First-principles data

NaIn3P2Te2 (space group P-4m2) (on the lattice of AgIn3P2Te2) was studied in DFT-HSE06, where its computed direct gap E_g,dir equals 1.564 eV. Sb4GaPAs4 (space group R3m) (in the In4GaPAs4 lattice) was studied in DFT-r2SCAN (remark: without LO-TO splitting), where its highest Γ-point phonon frequency equals 215 cm⁻¹. Within DFT-r2SCAN, AuCuY2 (space group Fm-3m) is found to have a single-crystal elastic constant C44 of 36.02 GPa, a Poisson's ratio (Voigt–Reuss–Hill average) of 0.321, a longitudinal acoustic velocity (polycrystalline average) of 4.008 km/s, a S-wave velocity of the polycrystalline material of 2.058 km/s and a Debye temperature derived from elastic moduli of 244.9 K. AlGa4N5 (space group R3m) was studied in PET-MAD-S 1.6+D3(BJ) (machine-learned potential), where its single-crystal elastic constant C44 equals 99.12 GPa, its Poisson's ratio (Voigt–Reuss–Hill average) equals 0.254, its estimated Vickers hardness (empirical correlation) equals 17.43 GPa, its longitudinal acoustic velocity (polycrystalline average) equals 7.887 km/s, its S-wave velocity of the polycrystalline material equals 4.528 km/s and its Debye temperature derived from elastic moduli equals 671.5 K. Cd2HgZnTeSe2S (space group Pm) was studied in DFT-HSE06, where its computed band gap equals 0.89 eV. Within DFT-HSE06, AlGa2BP4 (space group R3m) is found to have a volume of 18.2 Å³ per atom. hexagonal Ga2S3 (space group P61) was studied in DFT-HSE06, where its computed band gap equals 2.94 eV. When Ga2S3 (Cc) is measured, the band gap is 3.4 eV. Ga3RuCa2 (space group R-3m) was studied in DFT-r2SCAN, where its DOS within ~0.4 eV of E_F equals 0.554 states/eV per atom. Within LAK, SbAlO2S (space group P4mm) is found to have an electron effective mass of 0.37 m_0. Within DFT (LDA), HgTe (space group F-43m) ([111] axis strained uniaxially by +1%) is found to have a volume of 33.3 Å³ per atom. Experiment gives unstrained HgTe (F-43m) a volume of 33.70 Å³/atom (diffraction). Within DFT-r2SCAN, Mo2NbSi6 (space group C222) ((001) biaxial strain, ε = +1%) is found to have a longest Nb bond length in the first coordination shell of 2.748 Å and a strain along the (001) plane normal of -0.442 %. Nb3TaPN3 (space group Cm) was studied in optB88-vdW (remark: doubtful: it includes the strain energy of another functional's geometry), where its formation enthalpy equals -1.07 eV atom⁻¹.